Calculated properties

* Ag2CaBaP2 [P-3m1, no. 164]: r2SCAN-L formation enthalpy -0.81 eV per atom
* CuNiSb2 [P-3m1, no. 164], -1% biaxial strain in the (11-20) plane: PBEsol+DMFT theoretical energy band gap 0.00 eV
* InAlLa2O6 [P21/c, no. 14]: r2SCAN meta-GGA harmonic mean of the directional hole effective masses 1.436 m_0
* SrBa2Cl6 [P-62m, no. 189], +4.5% shear strain between [1-100] and [0001]: r2SCAN meta-GGA (remark: without LO-TO splitting) highest Γ-point phonon frequency 229 cm^-1
* Sn2IrRhBa [I-4m2, no. 119]: DFT (PBEsol) (remark: without LO-TO splitting) highest Γ-point phonon frequency 217 cm^-1
* Ru2MoNb3 [Cmmm, no. 65]: DFT (PBEsol) (remark: without LO-TO splitting) highest Γ-point phonon frequency 254 cm^-1
* B2PSb [P-4m2, no. 115], +1.12% shear strain between [110] and [001]: DFT-LDA ΔE vs. the undeformed cell 0.735 meV per atom, shear stress component 1.494 GPa
* CuZn2Fe [P4/mmm, no. 123]: PBEsol+DMFT maximum PM-phase persistent d-shell moment 1.879 μ_B, max. d-shell μ_inst 2.317 μ_B
* Ru4NbTi3 [Pmmm, no. 47]: HSE06 hybrid DFT cell volume per atom 14.6 Å³ per atom
* Ba2SrO3 [P-3m1]: DFT (PBEsol) theoretical energy band gap 2.23 eV
* In3CuLa4 [Pmm2, no. 25]: DFT (PBEsol) formation enthalpy -0.34 eV per atom
* In2AuSrGe [I4mm, no. 107], -0.5% uniaxial strain along [110]: DFT-LDA DOS within ~0.2 eV of EF 0.243 states/eV per atom, ΔE vs. the undeformed cell 0.153 meV per atom, applied uniaxial stress (σ > 0 for tension) -0.426 GPa
* LiBeP [P63/mmc]: r2SCAN meta-GGA cell volume per atom 14.0 Å³ per atom; vs observed: LiBeP (P4/nmm): volume = 13.15 Å³/atom (diffraction)
* CeMg2Si2-type Pd2BaAs2: r2SCAN meta-GGA cell volume per atom 22.3 Å³ per atom
* TlHBr [Immm, no. 71]: GAM (remark: doubtful) harmonic mean of the directional hole effective masses 0.681 m_0
* In2SnS5 [P1]: DFT-LDA cell volume per atom 27.1 Å³ per atom